monoclinic TlCr2V3S8 (Cm, monoclinic)
functional: DFT (r2SCAN)
ΔHf: -1.10 eV/atom

orthorhombic CrVO4 (Cmcm)
functional: r2SCAN+U
ΔHf: -2.37 eV/atom

rhombohedral Ti2CBr2 (R-3m, rhombohedral)
functional: r2SCAN+D3
ΔHf: -1.26 eV/atom

orthorhombic Ra2ThTiO6 (Amm2, orthorhombic)
functional: r2SCANh
ΔHf: -3.43 eV/atom

Zr6CoTl2 (P-62m)
functional: DFT (r2SCAN)
ΔHf: -0.20 eV/atom

tetragonal LaThTe2Cl3 (P4/nmm, tetragonal)
functional: r2SCAN+rVV10
ΔHf: -2.14 eV/atom

trigonal MnTcI6 (P312, trigonal)
functional: r2SCAN+U+rVV10
ΔHf: -0.46 eV/atom

ThNpCN (P4/nmm)
functional: DFT (r2SCAN)
ΔHf: -0.98 eV/atom

neodymium orthoferrite (NdFeO3)
functional: r2SCAN+U
ΔHf: -2.81 eV/atom
lab value: formation enthalpy -1358 kJ/mol (298.15 K, solid-state electrochemical cells and DSC)

orthorhombic LiCaAu (Pnma, orthorhombic)
functional: DFT (r2SCAN)
ΔHf: -0.63 eV/atom

orthorhombic OsAsS (Fdd2, orthorhombic)
functional: DFT (r2SCAN)
ΔHf: -0.42 eV/atom

hexagonal SrRh3Sb2 (P6/mmm, hexagonal)
functional: DFT (r2SCAN)
ΔHf: -0.63 eV/atom

orthorhombic RbGeSi2As3 (Cmc21, orthorhombic)
functional: DFT (r2SCAN)
ΔHf: -0.29 eV/atom

tetragonal LaCoB (P4/nmm, tetragonal)
functional: r2SCAN+rVV10
ΔHf: -0.37 eV/atom

tetragonal Zr3Ir5B2 (P4/mbm, tetragonal)
functional: DFT-PBE
ΔHf: -0.77 eV/atom

orthorhombic Pt2RhO6 (Pnnm, orthorhombic)
functional: DFT (r2SCAN)
ΔHf: -0.72 eV/atom

monoclinic KPtTe2 (C2/m, monoclinic)
functional: r2SCAN+rVV10
ΔHf: -0.69 eV/atom

orthorhombic Ba(OH)2 (Pnma, orthorhombic)
functional: DFT (r2SCAN)
ΔHf: -1.92 eV/atom
lab value: Ba(OH)2 (phase not stated): formation enthalpy -944.7 kJ/mol (298 K)

Te (P-3m1)
functional: r2SCAN+rVV10
ΔHf: 0.08 eV/atom
lab value: Te (amorphous): formation enthalpy 2.7 kcal/mol (298 K)

monoclinic La2C2Te (C2/m, monoclinic)
functional: DFT (r2SCAN)
ΔHf: -1.00 eV/atom

monoclinic Lu2O3 (C2/m, monoclinic)
functional: DFT (r2SCAN)
ΔHf: -3.82 eV/atom
lab value: Lu2O3 (Ia-3): formation enthalpy -1878.2 kJ/mol (298.15 K)

orthorhombic AgBaYTe3 (Cmcm, orthorhombic)
functional: DFT (r2SCAN)
ΔHf: -1.49 eV/atom

monoclinic BaS2O7 (C2, monoclinic)
functional: DFT (r2SCAN)
ΔHf: -1.92 eV/atom

hexagonal Ta2Ni3Si (P63/mmc, hexagonal)
functional: DFT (r2SCAN)
ΔHf: -0.51 eV/atom

monoclinic NaNi3O6 (C2/m, monoclinic)
functional: DFT (r2SCAN)
ΔHf: -1.18 eV/atom

KBF2(OH)2 (P212121)
functional: r2SCAN+rVV10
ΔHf: -2.27 eV/atom

rhombohedral Y7Sc2P (R-3m, rhombohedral)
functional: DFT (r2SCAN)
ΔHf: -0.30 eV/atom

CoCrN2 (Pna21)
functional: DFT (r2SCAN)
ΔHf: -0.29 eV/atom

rhombohedral SrIF (R-3m, rhombohedral)
functional: HSEsol
ΔHf: -2.92 eV/atom

fcc Ca
functional: DFT (r2SCAN)
ΔHf: 0.00 eV/atom

Ra2LaBiO6 (C2/m)
functional: r2SCANh
ΔHf: -2.54 eV/atom

monoclinic NaLi3Si4 (Cc, monoclinic)
functional: DFT-PBE
ΔHf: -0.10 eV/atom